Within r²SCAN+U, Br6 Mn1 Re1 (P-62m) is found to have a heat of formation of -0.71 eV/atom.
europium(II) tetraborate (EuB4O7) (Pmn2_1) was studied in r2SCAN, where its volume per atom equals 8.4 A^3/atom. Experiment gives it a volume of 8.41 Å³/atom (diffraction).
barium chromate(V) (Ba3Cr2O8) (C2) was studied in r²SCAN+U, where its net spin moment equals 0.15 Bohr magnetons per atom.
Within r²SCAN+U, Fe5Ti9O26 (P-1) is found to have a largest local moment of 3.87 μB, a saturation magnetization of 0.11 T and an energy by which FM order is favored over the best competing order of -76 meV per magnetic atom.
Within r2SCAN, Li2ZnSn (F-43m) is found to have a net spin moment of 0.00 Bohr magnetons per atom.
Within HSE06, Mg3B2N4 (Ibam) is found to have a calculated band gap of 3.81 eV.
Mn1 O4 V1 (P2_1/c) was studied in r²SCAN+rVV10, where its net spin moment equals 0.67 Bohr magnetons per atom.
Within PBE, Cr1 Hf2 O5 (C2/m) is found to have a net spin moment of 0.00 Bohr magnetons per atom.
B4 Os4 Y1 (P4_2/n) was studied in r2SCAN, where its net spin moment equals 0.00 Bohr magnetons per atom.
C5H10PN (Pm) was studied in r²SCAN+D4, where its net spin moment equals 0.00 Bohr magnetons per atom.
tantalum disilicide (TaSi2) (Cmcm) was studied in r²SCAN+rVV10, where its mass density equals 8.86 g/cm³, its cohesive energy equals 6.26 eV/atom and its N(EF) equals 0.367 per eV per atom. As measured, TaSi2 (P6222) has a density of 9.2 g/cm³.
Within r2SCAN, B6 Ni20 V3 (Fm-3m) (remark: the magnetic order is undecided) is found to have a largest local moment of 0.25 μB, a saturation magnetization of 0.05 T and a Fermi-level spin polarization magnitude of 4 %.
Within HSE06, B4 F6 O6 Sr3 (C2) is found to have a calculated smallest direct gap of 8.49 eV, a mass density of 4.06 g/cm³ and an energy relative to the most stable decomposition products of 34 meV atom⁻¹.
Within r²SCAN+U, Fe1 O3 Rh1 (R-3) is found to have a volume per atom of 10.5 A^3/atom.
Within PBE, BeCdSi2P4 (I-4) is found to have a volume per atom of 19.2 A^3/atom.
Within r2SCAN, B1 F6 Lu1 (I-4) is found to have a heat of formation of -3.69 eV/atom.
CaFe2As2 (I4/mmm) was studied in r²SCAN+rVV10, where its largest local moment equals 2.76 μB, its saturation magnetization equals 0.00 T, its Fermi-level spin polarization magnitude equals 0.0 % and its energy by which FM order is favored over the best competing order equals -125 meV per magnetic atom. In experiments on it, the ordered moment is 0.8 μB (for Fe).
cesium tetrachloromercurate (Cs2HgCl4) (I4/mmm) was studied in r2SCAN, where its calculated band gap equals 1.97 eV.
Within r²SCAN+U, SrTa2O6 (P4/mmm) is found to have a net spin moment of 0.00 Bohr magnetons per atom.
Fe2VO5 (C2/m) was studied in r²SCAN+rVV10, where its calculated band gap equals 0.00 eV.
Al1 Be5 C3 (R-3m) was studied in r2SCAN, where its net spin moment equals 0.00 Bohr magnetons per atom.
Within r²SCAN, on the structure from r²SCAN+rVV10, of the electrons alone, Cu1 Li2 Rb1 S2 (I4/mmm) is found to have a n_r2SCAN of 1.958 and a birefringence calculated with r²SCAN of 0.204.
Within r²SCAN+rVV10, Cu2 S3 Se1 (Pm) is found to have a heat of formation of -0.18 eV/atom.
F6 Fe1 K1 Pd1 (Imma) was studied in r²SCAN+U, where its net spin moment equals 0.33 Bohr magnetons per atom.
Within r2SCAN, Ge2 Ni5 Si1 Sr1 (Cmcm) is found to have a net spin moment of 0.00 Bohr magnetons per atom.
CrB2 (P63/mmc) was studied in r2SCAN, where its bulk elastic modulus equals 278 GPa. Experimentally, CrB2 (P6/mmm) has a bulk modulus of 240.2 GPa (single crystal, 300 K, rectangular parallelepiped resonance).
Within r2SCAN, lithium thioantimonate (Li3SbS4) (Pmn2_1) is found to have a volume per atom of 21.9 A^3/atom.
Cs1 Hg2 Li3 S4 (P3m1) was studied in HSE06, where its calculated smallest direct gap equals 1.76 eV.
EuVO4 (I41/a) was studied in r2SCAN, where its mass density equals 5.99 g/cm³ and its cohesive energy equals 6.01 eV/atom.
B1 Cu2 La1 S4 (Ama2) was studied in r2SCAN, where its heat of formation equals -1.08 eV/atom.
Bi1 F6 K3 (R3) was studied in HSE06 with spin-orbit coupling, where its calculated band gap equals 5.64 eV.
Ba1 Fe1 O8 S2 (C2/m) was studied in r²SCAN+U, where its net spin moment equals 0.00 Bohr magnetons per atom.